According to MACE-MPA-0 (machine-learned potential), GaMnPt₂ (space group Fm-3m) (remark: doubtful: the cell is unstable against strain in DFT) has an elastic constant C11 of 147.0 GPa, an elastic constant C12 of 206.7 GPa and an elastic constant C44 of 65.56 GPa.
According to CHGNet 0.3.0 (machine-learned potential), Co₃CdO₄ (space group Pm) (remark: not the ground state) has a lowest optical phonon frequency at Γ (imaginary shown as negative) of 53.74 1/cm.
According to revPBE+D3(BJ), wurtzite BP has an incompressibility of 176 GPa. In the lab, BP (F-43m) shows a bulk modulus of 172 GPa.
According to LDA, Ga₂InMn₉ (space group P-62m) (-1% biaxial strain in the (0001) plane) has a theoretical VBM–CBM gap of 0.00 eV.
At the LDA level, TlCr₂ (space group I4/mmm) (-1.5% biaxial strain in the (001) plane) shows a theoretical VBM–CBM gap of 0.00 eV.
At the MACE-MPA-0 (machine-learned potential) level, monoclinic BiBaO₃ (space group C2/m) (+1.2% biaxial strain in the (010) plane) shows a cell volume per atom of 17.4 Å³/atom. Experimentally, unstrained BiBaO3 (C2/m) has a volume of 16.51 Å³/atom (diffraction).
According to r2SCAN+D3(BJ), KBiO2 (space group R-3m) (at 7.5 GPa) has a cell volume per atom of 15.9 Å³/atom. In experiments on KBiO2 (C2/c) at ambient pressure, the volume is 18.92 Å³/atom (diffraction).
At the HSE06@PBE level, a 2D sheet of Hf₃ZrS₈ shows an EA of 4.78 eV.
According to r2SCAN, Sn₇Ge₂Si₇ (space group P3m1) (at 1 GPa) has a cell volume per atom of 26.1 Å³/atom.
At the PBEsol level, half-Heusler CoTiSb (+2.4% uniaxial strain along [110]) shows a cell volume per atom of 16.6 Å³/atom.
According to PBE+D3(BJ), CuSe₃ (space group P4/mmm) has a lowest optical phonon frequency at Γ (imaginary shown as negative) of 11.11 1/cm.
According to PBE, ZrO₂ (space group P4₂/nmc) (-1% biaxial strain in the (001) plane) has a strain energy of 4.123 meV/atom and a mean in-plane stress σ_∥ (positive = tensile) of -5.416 GPa.
According to PET-MAD-S 1.6 (machine-learned potential), MoNbTi₂C₄ (space group P2/m) has a modulus of rigidity (Hill average) of 154.4 GPa, a modulus of elasticity (Hill average) of 384.1 GPa, a Poisson's ratio (Voigt–Reuss–Hill average) of 0.244, a polycrystalline longitudinal elastic wave velocity v_l of 8.317 km/s, an isotropic aggregate V_S of 4.840 km/s and a Debye temperature (elastic) of 730.6 K.
According to PBEsol, tetragonal PbTiO3 (space group P4mm) has a cell volume per atom of 12.7 Å³/atom. Experimentally, it has a volume of 12.68 Å³/atom (298 K, diffraction).
At the WC level, WSnO₅ (space group Pmn2₁) shows an average electron effective mass of 0.60 mₑ.
At the HSE06 level, ZrPb₂GeO₆ (space group Amm2) (-3.6% biaxial strain in the (100) plane) shows a theoretical VBM–CBM gap of 3.26 eV.
According to SCAN, Ti₂CN (space group Pmmn) (-0.8% uniaxial strain along [010]) has a theoretical VBM–CBM gap of 0.00 eV.
At the PBEsol level, KHg (space group P-1) (+3% biaxial strain in the (001) plane) shows a d_max from K to its first coordination shell of 4.356 Å and a strain perpendicular to the (001) plane of -2.285 %.
At the r2SCAN+rVV10 level, beta-SnTe (remark: doubtful: the gap is so narrow that the bands may be crossed or inverted) shows a theoretical direct gap E_g,dir of 0.049 eV. In the lab, it shows a band gap of 0.2 eV.
According to HSE06@PBE, WS₂ (space group P6₃/mmc) (+3% biaxial strain in the (0001) plane) has a theoretical VBM–CBM gap of 1.18 eV. As measured, unstrained WS2 (P63/mmc) has a band gap of 1.35 eV (indirect).
According to PBEsol, CuAg₂Co₉ (space group Pm) (+3% shear strain between [100] and [010]) has an electronic density of states near the Fermi level (within about 0.4 eV) of 0.966 states/eV per atom, an electron spin polarization in an energy window around E_F of -61.01 %, a largest local spin magnetic moment μ_spin of 1.681 μ_B, a strain energy of 2.457 meV/atom and a shear stress σ_s of 2.228 GPa.
At the PET-OMAD-S (machine-learned potential) level, HfC (space group Fm-3m) (on the lattice of NbC) shows an incompressibility of 378 GPa. In experiments on unstrained HfC (Fm-3m), the bulk modulus is 241 GPa (298 K).
According to PBEsol, AlBiO₃ (space group R3m) (+2.4% biaxial strain in the (0001) plane, other dimensions held) has a strain energy of 14.22 meV/atom and a mean in-plane stress σ_∥ (positive = tensile) of 8.378 GPa.
According to PBEsol, PbTi₃ (space group P6₃/mmc) (on the lattice of Ti3Sn) has an electronic density of states near the Fermi level (within about 0.2 eV) of 1.063 states/eV per atom.
According to LDA, YTlBr4 (space group Cmmm) (+0.75% uniaxial strain along [001]) has a strain energy of 0.141 meV/atom and a tension-positive uniaxial stress of 0.203 GPa.
At the PBE level, Ga₃In₅N₈ (space group P-4) (+0.5% biaxial strain in the (001) plane) (remark: doubtful: the gap is so narrow that the bands may be crossed or inverted) shows a theoretical direct gap E_g,dir of 0.040 eV.
According to LDA, GaAl₄N₅ (space group R-3m) (remark: doubtful: it includes the strain energy of another functional's geometry) has a heat of formation of -1.56 eV/atom.
At the rev-vdW-DF2 level, Bi₄SeTe₅ (space group Cm) shows a cell volume per atom of 33.2 Å³/atom.
At the PBEsol level, GeBiSbSe4 (space group I-4m2) shows a heat of formation of -0.20 eV/atom.
According to HSE06@PBE, YGa2AlN4 (space group Pm) (+1.6% biaxial strain in the (001) plane) has a theoretical direct gap E_g,dir of 3.030 eV.
At the PBE level, W (space group P63/mmc) (remark: doubtful: the cell is unstable against strain in DFT) shows an elastic constant C11 of 30.24 GPa, an elastic constant C12 of 744.1 GPa, an elastic constant C13 of 142.7 GPa, an elastic constant C33 of 443.4 GPa and an elastic constant C44 of -44.86 GPa.
According to PBEsol+D3, zincblende ZnTe (+3.6% biaxial strain in the (001) plane, other dimensions held) has an average electron effective mass of 0.05 mₑ. Measurements on unstrained ZnTe (F-43m) find an electron mass of 0.12 m_e (average weighted mass).